Computed values

Calculations on Pb2CdCl6 in P-31m, no. 162 with HSE06@PBE yield a calculated band gap of 3.2 eV.
Experimentally, bulk Ta2O5 (Amm2) has a band gap of 4.0 eV (powder, diffuse reflectance). With HSE06@PBE, we obtain for the (010) surface of Ta2O5 in Cmmm (13.1 Å film) a calculated smallest direct gap of 3.860 eV.
Calculations on a (001)-oriented bcc iron surface in Im-3m, no. 229 (12.7 Å thick layer) with PBE yield a density of states within about 0.2 eV of the Fermi level of 1.152 states/eV per atom, a spin polarisation near the Fermi level of -1.25 % and a largest spin moment on one atom of 2.916 μB.
With SevenNet-0 (machine-learned potential), we obtain for a (100)-oriented ordered Ta0.5Nb1.5VC3 surface in C2/m, no. 12 (4.6 Å thick layer) a surface energy of 2.9 J/m2.
With LDA, we obtain for neutral V_Ge (10-fold site) in Nb5Ge3 in Fmmm, no. 69 (niobium-rich, 32 atoms/cell) a defect formation energy of 3.2 eV.
With PBEsol, we obtain for W3Ag in Pm-3m a density of states within about 0.4 eV of the Fermi level of 0.575 states/eV per atom.
Calculations on LiTi in Pm-3m, no. 221 with PBE yield a density of states within about 0.4 eV of the Fermi level of 1.208 states/eV per atom, a spin polarisation near the Fermi level of -16.91 % and a largest spin moment on one atom of 0.524 μB.
Calculations on Au substituting for Pd (site 1 of 2) in NaPd3 in I4/mmm (1 in 24) with PBE (remark: doubtful: it includes the strain energy of another functional's geometry) yield a substitution energy of -0.5 eV.
Calculations on Al_Sn in ordered Sn0.25Si0.75 in P-4m2, no. 115 (site fraction 1/8) with r2SCAN yield a lattice constant a of 4.010 Å, a lattice constant c of 5.753 Å, a mean distance from the doped site to its 4 nearest neighbours of 2.443 Å and a change in volume per atom of -1.109 %.
Calculations on CoMnAs in Pmm2, no. 25 with LDA yield a density of states within about 0.2 eV of the Fermi level of 0.704 states/eV per atom, a spin polarisation near the Fermi level of -41.75 % and a largest spin moment on one atom of 2.693 μB.
Calculations on a neutral Sr vacancy (10-fold site) in Sr2Ca2Sb2O in Imm2 (35-atom cell, from the pure elements) with MACE-MPA-0 (machine-learned potential) yield a defect formation energy of 2.7 eV.
With PBE+D3(BJ), we obtain for neutral S_Bi (next to 3 S) in sulphotsumoite (Bi3Te2S) (36-atom supercell) a mean outward shift of the defect site's first shell of neighbours of -0.193 Å and a largest shift of a host atom of 0.447 Å.
Calculations on the (11-20) surface of CoRhAl in P3m1 (6.7 Å film) with AM05 yield a calculated band gap of 0.0 eV.
Experimentally, bulk In2S3 (β, I41/amd) has a smallest direct gap of 2.03 eV (300 K, optical). With PBE, we obtain for the (10-11) surface of In2S3 in R-3c (8.2 Å film) a calculated smallest direct gap of 1.485 eV.
Experiment gives CrSi (P213) a work function of 3.47 eV (298 K). With r2SCAN, we obtain for a (001)-oriented chromium monosilicide surface in P2_13, no. 198 (4.5 Å thick layer) (remark: doubtful) a work function of 4.6 eV.
Calculations on I substituting for S in SbTaS2Se2 in P-6m2 (12.5% I) with PBE yield a density of states within about 0.4 eV of the Fermi level of 0.536 states/eV per atom.
With r2SCAN+D4, we obtain for a two-dimensional structure of InBiSe2Te in R3m, no. 160 (2-layer slab) (remark: doubtful) an ionization energy of 5.6 eV.
Calculations on S_Cl in orthorhombic calcium chloride in Pnnm, no. 58 (25% S doping) with PBE yield a net spin moment of the cell of 1 μB and a largest spin moment on one atom of 0.459 μB.
Calculations on IrSrP in P2_13, no. 198 with SCAN yield a density of states within about 0.4 eV of the Fermi level of 0.222 states/eV per atom.
With PBE, we obtain for Cl_O (site 4 of 4) in SnHfSi2O8 in Cmm2, no. 35 (site fraction 1/16) a substitution energy of 3.8 eV.
Calculations on the (111) surface of AuCd3 in Pm-3m (9.8 Å film) with PBEsol yield a surface energy of 0.5 J/m2.
Calculations on neutral V_P (site 1 of 3) in AlGa5P3As3 in Pm, no. 6 (24-atom supercell) with r2SCAN yield a mean outward shift of the defect site's first shell of neighbours of -0.108 Å and a largest shift of a host atom of 0.511 Å.
Calculations on a (11-20)-oriented ordered Zn0.5Hg0.5S0.5Te0.5 surface in R3m, no. 160 (6.5 Å thick layer) with PBE+D3 yield an ionization energy of 5.3 eV.
Calculations on the (100) surface of SnSiO4 in P-421m (9.1 Å film) with HSE06@PBE yield a calculated band gap of 3.6 eV.
Calculations on WNbS4 in Cm, no. 8 with PBE+D3(BJ) yield an energy of formation of -1.1 eV/atom.
Calculations on a (010)-oriented aluminum selenide surface in Cc, no. 9 (13.4 Å thick layer) with SCAN (remark: doubtful: it includes the strain energy of another functional's geometry) yield a surface energy of 0.5 J/m2.
Calculations on Pt_Co in skutterudite cobalt triphosphide (site fraction 1/8) with PBEsol (remark: doubtful) yield a density of states within about 0.4 eV of the Fermi level of 0.168 states/eV per atom.
Calculations on a (11-20)-oriented Al4NiRu surface in R-3m, no. 166 (6.1 Å thick layer) with PBEsol yield a density of states within about 0.2 eV of the Fermi level of 0.524 states/eV per atom.
With HSE06@PBE, we obtain for a two-dimensional structure of magnesium iodide a calculated band gap of 4.6 eV.
With PBEsol, we obtain for neutral Bi_Na in Bi3Na in P6_3/mmc, no. 194 (bismuth-rich, 24 atoms/cell) a defect formation energy of 0.7 eV.
Calculations on Mg6SbPAs2 in Fmm2 with PBEsol (remark: doubtful) yield a static permittivity of 14.
Calculations on the (110) surface of YIrC2 in Amm2 (8.5 Å film) with PBE yield a calculated smallest direct gap of 0.337 eV.